First-principles data

* CsCl-type CsF: G0W0 with spin-orbit coupling calculated band-gap energy 9.81 eV [expt.: CsF (Fm-3m): band gap = 10.0 eV]
* chromium rhenium fluoride CrReF7 (#107): r²SCAN+U net magnetization 0.00 μ_B/atom
* MoBr3 (P63/mcm): r²SCAN+rVV10 largest atom-resolved magnetic moment 1.96 μ_B, μ_0M 0.00 T, energy of the lowest non-ferromagnetic order relative to the ferromagnetic state -156 meV per magnetic atom
* AlBaSiH (#31): r²SCANh calculated smallest valence-to-conduction band separation at the same k-point 1.59 eV, crystallographic density D_x 3.80 g/cm3, ΔE vs. competing phases 14 meV/atom
* rubidium lithium chloride Rb4LiCl5 (#10): r²SCAN+rVV10 formation enthalpy -2.21 eV per atom
* lithium lanthanum nickel oxide LiLa2NiO5 (#63): DFT (r2SCAN) average volume per atom 12.2 A^3/atom
* rubidium manganese zinc arsenide RbMn2Zn2As3 (#115): r²SCAN+rVV10 largest atom-resolved magnetic moment 3.98 μ_B, μ_0M 0.00 T, energy of the lowest non-ferromagnetic order relative to the ferromagnetic state -242 meV per magnetic atom
* Rb-Na-Bi compound RbNa2Bi (#225): DFT (r2SCAN) crystallographic density D_x 4.41 g/cm3, ΔE vs. competing phases -2 meV/atom, cohesive energy E_c 1.80 eV per atom
* Hg3BiO4I (#146): hybrid DFT (HSE06) calculated smallest valence-to-conduction band separation at the same k-point 2.66 eV
* yttrium magnesium sulfide Y4MgS7 (#8): DFT (r2SCAN) crystallographic density D_x 3.78 g/cm3, ΔE vs. competing phases 24 meV/atom, cohesive energy E_c 5.50 eV per atom
* zirconium cobalt silicide ZrCo4Si2 (#136): DFT (r2SCAN) average volume per atom 12.6 A^3/atom
* barium zinc oxide Ba3ZnO4 (#167): hybrid DFT (HSE06) calculated smallest valence-to-conduction band separation at the same k-point 3.50 eV
* Nb-Rh compound NbRh (#51): DFT-PBE average volume per atom 15.9 A^3/atom [expt.: volume = 15.25 Å³/atom (diffraction)]
* potassium nickel chloride K2NiCl6 (#225): r²SCAN+rVV10 formation enthalpy -1.48 eV per atom
* cesium platinum telluride Cs2PtTe2 (#63): optB86b-vdW crystallographic density D_x 6.32 g/cm3, ΔE vs. competing phases 96 meV/atom
* K5As2O4(N3)3 (P1): r²SCAN+rVV10 formation enthalpy -0.76 eV per atom